First-principles data

| compound | symmetry | system | functional | remark | result | observed |
|---|---|---|---|---|---|---|
| cesium sodium lithium antimonide (CsNaLiSb) | R-3m | - | r2SCAN+rVV10 | - | formation energy from the elements -0.58 eV atom⁻¹ | - |
| zinc beryllium nitride (ZnBe2N2) | R-3m | - | r2SCAN meta-GGA | - | mass per unit volume 4.17 g/cm^3; energy relative to competing phases 112 meV per atom; cohesive energy (E_coh) 4.44 eV atom⁻¹ | - |
| Sc4Ir7As6 | Im-3m | (111) surface | r2SCAN meta-GGA | on (111), C next to Sc, H to Ir and Sc | CH4 dissociation barrier starting from the gas-phase molecule at the r2SCAN level 0.73 eV; r²SCAN barrier height ΔE‡ for dissociating adsorbed CH4 0.97 eV; DFT-r2SCAN transition-state energy for bond cleavage in CH4 0.73 eV | - |
| kesterite ZnCu2SiS4 | - | neutral Zn vacancy defect, Zn-rich chemical potentials | r2SCAN meta-GGA | - | E_form 2.40 eV | - |
| strontium bismuth telluride (Sr9Bi2Te6) | P-4m2 | - | r2SCAN+rVV10 | - | formation energy from the elements -1.73 eV atom⁻¹ | - |
| zirconium oxide (Zr5O2) | C2/c | - | r2SCAN meta-GGA | - | formation energy from the elements -1.71 eV atom⁻¹ | - |
| Al5AgSe5S3 | P-43m | - | HSE06 hybrid DFT | - | calculated direct band gap 2.29 eV; calculated band gap in the presence of spin-orbit coupling 2.18 eV; mass per unit volume 4.23 g/cm^3; energy relative to competing phases 31 meV per atom | - |
| sodium tantalum oxide (Na2Ta4O11) | R-3c | treated as non-magnetic | r2SCAN+U | - | formation energy from the elements -3.09 eV atom⁻¹ | - |
| TiTa2CN2 | P63mc | - | r2SCAN meta-GGA | - | cell volume per atom 10.4 Å3/atom | - |
| intermetallic BaIrZn2 | Cmcm | neutral Ba vacancy defect, Ba-rich chemical potentials | r2SCAN meta-GGA | - | E_form 2.11 eV | - |
| sodalite-type LaB3C3 | - | - | r2SCAN meta-GGA | - | formation energy from the elements -0.13 eV atom⁻¹ | - |
| Zn2As2O7 | P-3 | - | HSE06 hybrid DFT | - | calculated energy band gap 2.48 eV | - |
| ZnBa2Ge2OS6 | P-42_1m | (211)-oriented surface | r2SCAN meta-GGA | - | specific surface energy 0.51 J/m2 | - |
| Ba2PCl | R-3m | - | HSE06 hybrid DFT | - | calculated direct band gap 1.83 eV; calculated band gap in the presence of spin-orbit coupling 1.81 eV | - |
| BiOF | Pbcm | - | r2SCAN+D4 | - | calculated direct band gap 3.73 eV | BiOF (P4/nmm): band gap = 3.93 eV (powder, diffuse reflectance) |
| ordered CdTe0.5S0.5 | I-42d | - | r2SCAN meta-GGA | - | shear modulus 16 GPa; Young modulus 42 GPa | - |
| ZnCdHgMgTe4 | I-4 | - | an optimally tuned hybrid (PBE-based, with a spin-orbit correction) | - | calculated optimally tuned hybrid-functional separation between the lowest direct gap and the fundamental gap 0.00 eV | - |
| lead platinum iridium oxide (Pb4PtIr3O14) | Pmna | (101)-oriented surface | r2SCAN meta-GGA | - | specific surface energy 1.12 J/m2 | - |
| tungsten technetium zinc silicide (W7Tc5Zn2Si22) | Cmmm | - | DFT (PBEsol) | - | formation energy from the elements -0.49 eV atom⁻¹ | - |
| SrCaZnBi2 | Cmc21 | - | HSE06 hybrid DFT | - | calculated direct band gap 0.42 eV | - |
| zirconium titanium silicide (Zr3Ti2Si3) | Pnma | - | r2SCAN meta-GGA | - | mass per unit volume 5.23 g/cm^3; energy relative to competing phases 145 meV per atom; cohesive energy (E_coh) 5.80 eV atom⁻¹; N(EF) 0.50 per eV per atom | - |
| dysprosium indium oxide (DyIn3O6) | Pcca | - | r2SCAN meta-GGA | - | formation energy from the elements -2.34 eV atom⁻¹ | - |
| intermetallic LaNiAl | P-62m | (10-10)-oriented surface, treated as non-magnetic | r2SCAN meta-GGA | - | specific surface energy 1.17 J/m2 | - |
| ordered GaSb0.5As0.5 | I-42d | - | r2SCAN+rVV10 | - | cell volume per atom 25.3 Å3/atom | - |
| intermetallic Ti2Mo4CoAl | R-3m | (10-11)-oriented surface | r2SCAN meta-GGA | - | work function Φ 3.99 eV | - |
| ScInO2 | R-3m | - | r2SCAN meta-GGA | - | formation energy from the elements -2.70 eV atom⁻¹ | - |
| Mo2HfMnZn2Ba6O18 | Immm | - | r2SCAN+U | - | cell volume per atom 13.3 Å3/atom | - |
| barium niobium fluoride (BaNbF7) | Pa-3 | ion: F, by: vacancy, directions: 3 | a learned potential (on structures that it relaxed and DFT didn't) | - | MLIP migration energy for three-dimensional vacancy-mediated F diffusion 0.94 eV | - |
| mercury aluminum sulfide (Hg2Al2S5) | C2 | (10-1)-oriented surface | r2SCAN meta-GGA | - | IP 6.70 eV | - |
| Mg5Ag4Na6Si5O20 | Pc | ion: Mn2+ | a hybrid's calculation of manganese's light (HSE06 ΔSCF on r2SCAN+U's structure, scaled to measurement) | - | emission energy Eem of Mn²⁺ 2.34 eV | - |
| Cs2NaYBr6 | I4/m | - | r2SCAN+U ΔSCF, scaled to measurement | - | Ce³⁺ 4f→5d_1 excitation energy 3.47 eV; Eem(Ce³⁺, 5d → 4f) 3.37 eV | - |
| NiAs-type PdTe | - | (20-21)-oriented surface | r2SCAN meta-GGA | - | work function Φ 4.90 eV | - |